formula; space group; system; theory; remark; result; experimental value
SnGe (10-10); P63mc, no. 186; 3.7 Å thick hydrogen-passivated film; DFT-LDA; -; "slab thickness between the outermost non-H nuclei 1.194 Å; d_min (non-H atoms only) 2.584 Å"; -
AlNaGe; P4/nmm, no. 129; -; DFT (PBEsol); -; ΔH_f -0.2 eV atom⁻¹; -
SnInAg6; P4/mmm, no. 123; neutral Ag vacancy (VAg) (next to 8 Ag and 4 In), periodic cell with 32 atoms; RPBE; doubtful; N(E) within ~0.4 eV of E_F 0.314 states/eV per atom; -
InGa3N4; Cm; (010) surface, 6.5 Å film; HSE06@PBE; -; conduction band minimum below the vacuum level 4.1 eV; -
L10 CoNi; P4/mmm; (110) surface, 8.6 Å film; DFT (PBEsol); -; surface energy per unit area 2.8 J/m2; -
Al4Ga4P7As; P3m1, no. 156; -; MACE-MPA-0 (machine-learned potential); -; second-order elastic constant C44 35.49 GPa; -
zinc-blende SiC; -; -; DFT-LDA; -; computed energy band gap 1.3 eV; band gap = 2.4 eV (cubic 3C zincblende)
YNaF4 (11-20); R-3m, no. 166; 3.8 Å thick film; vdW-DF; -; E_vac − E_VBM 8.3 eV; -
InAl2N3; P3m1; (11-20) surface, 8.1 Å film; DFT (PBE); -; E_vac − E_VBM 5.1 eV; -
Zn3Be3S4Se2 (010); Cm, no. 8; 5.6 Å thick film; DFT (PBEsol); doubtful: it includes the strain energy of another functional's geometry; surface energy per unit area 0.7 J/m2; -
wurtzite AlAs; -; -; DFT (PBEsol); -; volume per atom 23 A^3/atom; AlAs (F-43m): volume = 22.67 Å³/atom (diffraction)
B2 GaCo; Pm-3m, no. 221; -; MACE-MPA-0 (machine-learned potential); -; volume per atom 12 A^3/atom; volume = 11.98 Å³/atom (diffraction)
Ru (0001); -; 4.2 Å thick film; AM05; -; N(E) within ~0.2 eV of E_F 1.273 states/eV per atom; -
β-H2CdO2; -; (0001) biaxial strain ε_∥ = -1.6%, ordered-cell indexing; DFT-LDA; -; "computed largest eigenvalue gap in the neighborhood of the Fermi level 1.461 eV; computed energy gap between occupied and unoccupied states 1.461 eV"; H2CdO2 (P-3m1): band gap = 4.45 eV (nanostructure, 40 nm, optical absorption)
Ni5Zr; F-43m, no. 216; Cu on the Ni site (CuNi) (16-fold site), 1 of 20 replaced; DFT (PBE); doubtful: it includes the strain energy of another functional's geometry; energy of substitution -0.2 eV; -
PdCoGeSi (001); P21, no. 4; 9.4 Å thick film; DFT (PBEsol); -; surface energy per unit area 1.1 J/m2; -